Simulation summary

Crystal & Space group & System & Method & Remark & Result & lab value \\
\hline
BST 50/50 & Amm2 & under biaxial strain of +2% in the (001) plane & HSE & - & calculated E_gap 3.45 eV & Ba0.5Sr0.5TiO3 (alloy, Pm-3m): optical gap 3.05 eV (film, spin-coated at 5500 rpm on Si(100), annealed 850 C, reflectance Tauc plot) \\
W4S3Se5 & Pm & +2.4% shear strain between [010] and [001] & LDA & - & hole effective mass m_h* harmonically averaged over directions 0.779 m_e; energy difference ΔE with respect to the unstrained lattice 0.696 meV per atom; shearing stress 0.490 GPa & - \\
Y3BiO4Se2 & Amm2 & under biaxial strain of -0.5% in the (010) plane & r²SCAN & - & first-shell Y bond distance (max.) 2.250 Å; out-of-plane strain ε_⊥ for the (010) orientation 0.268 % & - \\
Hf3V2N5 & Immm & - & PW91 & doubtful: it includes the strain energy of another functional's geometry & formation enthalpy -1.46 eV per atom & - \\
PdMg3 & Pm-3m & - & GGA-PBEsol & - & C44 56.91 GPa; ν_H 0.298 & - \\
ScInAlN3 & I4mm & - & LDA & doubtful & electron effective mass m* 0.30 m_e & - \\
TaSi5Ge6 & C2 & - & GGA-PBEsol & - & mean distance between the tantalum site and the 4 closest atoms 2.517 Å & - \\
K2TaNbO6 & R3m & at 4 GPa & WC & doubtful & cell volume per atom 12.4 Å^3/atom & - \\
Pb2SeTe & P3m1 & constrained to the Hg2SeTe lattice & vdW-DF-C09 & - & softest optical mode frequency at q = 0 (negative if unstable) 30.26 cm^-1 & - \\
H12CuPbN2O6 & P-1 & - & r2SCAN+D3(BJ) & - & electron effective mass m* 0.68 m_e & - \\
HfMo5N6 & P-31m & - & MACE-MPA-0 (machine-learned potential) & - & cell volume per atom 10.3 Å^3/atom & - \\
Ni3TeO6 & R3 & - & PBE+U & - & largest local magnetic moment (spin contribution) 1.792 μ_B & ordered moment 1.93 μB (for Ni, taken as equal on the three Ni sites, at 1.5 K, by neutron diffraction, on a powder) \\
In6P2As3Sb & P3m1 & under biaxial strain of +3% in the (0001) plane & GGA-PBEsol & - & cell volume per atom 23.2 Å^3/atom & - \\
stannic oxide & P6_3mc & +4.5% biaxial strain parallel to (0001), zero out-of-plane strain & LDA & - & energy difference ΔE with respect to the unstrained lattice 61.45 meV per atom; average in-plane stress (tensile positive) 16.09 GPa & - \\
Sc2AlN3 & I4/mmm & - & LDA & - & cell volume per atom 10.1 Å^3/atom & - \\
NiAgCu2 & I-4m2 & -1.2% uniaxial strain along [110] & r²SCAN & - & cell parameter a 3.685 Å; lattice parameter c 7.414 Å; theoretical density 9.685 g/cm³; average nearest-neighbor distance 2.591 Å; distance from copper to the closest atom in its first coordination shell 2.591 Å; first-shell Cu bond distance (max.) 2.621 Å & - \\
wurtzite cadmium(II) telluride & P6_3mc & - & GGA-PBEsol & - & C33 71.27 GPa; C44 11.81 GPa; ν_H 0.351; longitudinal wave velocity of the polycrystalline aggregate 3.216 km/s; transverse sound velocity v_t of the polycrystalline aggregate 1.540 km/s; Debye characteristic temperature from elastic data 158.8 K & CdTe (F-43m): Poisson's ratio 0.4, longitudinal speed of sound 3.08 km/s; CdTe (cubic, F-43m): Debye temperature 160 K; CdTe (zincblende, F-43m): transverse speed of sound 1.7 km/s (300 K) \\
lutetium orthotantalate & Pnc2 & - & MACE-MPA-0 (machine-learned potential) & - & cell volume per atom 12.7 Å^3/atom & LuTaO4 (P2/c): volume 11.92 Å³/atom (diffraction) \\
Sc3B5N8 & P3m1 & on the lattice of Al3B5N8 & PBE+D3(BJ) & - & mean density of states in a window of roughly ±0.4 eV centred on E_F 0.261 states/eV per atom & - \\
W3MoGeSi7 & Imm2 & - & revPBE & - & mean density of states in a window of roughly ±0.4 eV centred on E_F 0.137 states/eV per atom & - \\
Ba2TiMnO6 & Fm-3m & - & PBEsol+U & not the ground state & largest local magnetic moment (spin contribution) 2.986 μ_B & - \\
manganese gallium nitride & P4/mmm & under biaxial strain of -3% in the (001) plane & GGA-PBEsol & not the ground state & calculated E_gap 0.00 eV & - \\
SnSi3O8 & P3m1 & - & GGA-PBE & - & cell volume per atom 19.8 Å^3/atom & - \\
CoZn2O3 & Cmc2_1 & non-spin-polarized & GGA-PBE & - & mean density of states in a window of roughly ±0.4 eV centred on E_F 0.498 states/eV per atom; ΔE vs. the FM-initialized calculation 697.0 meV per Co atom & - \\